Computed values

Calculations on Ti2S3Se in P3m1 (+1.5% biaxial strain in the (0001) plane, other dimensions held) with DFT (LDA) (remark: doubtful) yield a D(E) averaged from about 0.2 eV below to about 0.2 eV above EF of 0.199 states/eV per atom.

Calculations on AuCoMg4Li2 in R-3m (+2.4% axial strain along [0001] at fixed cross-section) with DFT-PBEsol yield an average nearest-neighbor distance of 2.743 Å, a shortest Li nearest-neighbour distance of 2.734 Å and a maximum distance from Li to its first-shell neighbors of 3.229 Å.

Calculations on hexagonal close-packed Zn (uniaxially strained by +1% along [0001]) with DFT-PBEsol yield a V/N of 14 Å^3/atom. In the lab, unstrained Zn (P63/mmc) shows a volume of 15.21 Å³/atom (diffraction).

Calculations on Ga5InAs5Sb in P3m1 (-1.2% equibiaxial strain in (0001)) with SevenNet-l3i5 (machine-learned potential) yield an energy relative to the unstrained structure of 2.315 meV per atom and a half-trace of the in-plane stress tensor (compression negative) of -1.229 GPa.

Calculations on stishovite (SiO2) with PBE+D3 (remark: doubtful: it includes the strain energy of another functional's geometry) yield a total energy with respect to the P43212 structure of 14.20 meV per atom.

Calculations on cuprite Cu2O with GW (G₀W₀@LDA) yield a calculated band gap of 1.4 eV. Experimentally, Cu2O (Pn-3m) has a band gap of 2.17 eV (cuprite, single crystal, 1.2 K, optical absorption).

Calculations on AlRu5Ta2Ti2 in Amm2 (uniaxially strained by +1% along [001]) with DFT-r2SCAN yield an energy relative to the unstrained structure of 1.271 meV per atom and an axial stress under uniaxial loading (tensile positive) of 2.996 GPa.

With rigid-ion Morse (force field), we obtain for SnTiBa2O6 in P4/mmm (uniaxially strained by +2% along [100]) a V/N of 14 Å^3/atom.

Calculations on ScSbSeTe2 in R3m with DFT (LDA) yield a formation energy of -0.8 eV/atom.

Calculations on AgCuSn2 in P-3m1 with DFT-PBE yield a lowest zone-centre optic mode frequency (negative when imaginary) of 89.46 1/cm.

With DFT-PBE, we obtain for Sn3Ni2Lu12 in I4/mmm a net magnetic moment μ of 0.0 μB per atom.

With DFT-PBEsol, we obtain for SnBaCO in P3m1 (at p = 2 GPa) a V/N of 20 Å^3/atom.

Calculations on zinc-blende ZnSe in F-43m (-4.5% biaxial strain in the (001) plane, other dimensions held) with DFT-PBE yield a lowest zone-centre optic mode frequency (negative when imaginary) of 225.9 1/cm, an average high-frequency dielectric constant of 7.157 and an isotropically averaged refractive index n(λ → ∞) of 2.675. In the lab, unstrained ZnSe (F-43m) shows a refractive index of 2.42 (at 7000 nm). In the lab, unstrained ZnSe (cubic, F-43m) shows an electronic permittivity of 5.9.

With DFT-PBE, we obtain for a two-dimensional crystal of GaTe a calculated band gap of 1.4 eV.

Calculations on GaCa2SbO6 in P4/mmm with DFT-PBE yield a lowest zone-centre optic mode frequency (negative when imaginary) of -69.35 1/cm.

With DFT-r2SCAN, we obtain for MoW2ZrN4 in P3m1 (+3% axial strain along [11-20] at fixed cross-section) (remark: doubtful) an energy relative to the unstrained structure of 15.37 meV per atom.

With PBE0, we obtain for ordered Hf0.75Zr0.25S2 in P-4m2 (at p = 12 GPa) a calculated lowest direct bandgap of 2.151 eV.

With DFT (LDA), we obtain for NiCoZr2Si4 in Pm (+1.5% equibiaxial strain in (001)) a D(E) averaged from about 0.2 eV below to about 0.2 eV above EF of 0.351 states/eV per atom.

With DFT-PBEsol, we obtain for ZnSiN2 in R3m an effective mass of electrons of 0.23 m₀.

With DFT-PBEsol, we obtain for VNb4C5 in R-3m (+2% biaxial strain parallel to (11-20), zero out-of-plane strain) an average nearest-neighbor distance of 2.206 Å, a shortest Nb nearest-neighbour distance of 2.229 Å and a maximum distance from Nb to its first-shell neighbors of 2.265 Å.

Calculations on ordered PbHgS1.5Se0.5 in P3m1 (at p = 4.5 GPa) with DFT-PBE yield a calculated lowest direct bandgap of 0.467 eV.

With WC, we obtain for orthorhombic NiGe (-3% biaxial strain parallel to (010), zero out-of-plane strain) a D(E) averaged from about 0.2 eV below to about 0.2 eV above EF of 0.284 states/eV per atom.

With DFT-PBEsol, we obtain for FeCo in Pmm2 a V/N of 11 Å^3/atom. Experiment gives FeCo (Pm-3m) a volume of 11.66 Å³/atom (diffraction).

With PBE0@PBE, we obtain for MgCa2F6 in Immm a calculated band gap of 9.8 eV.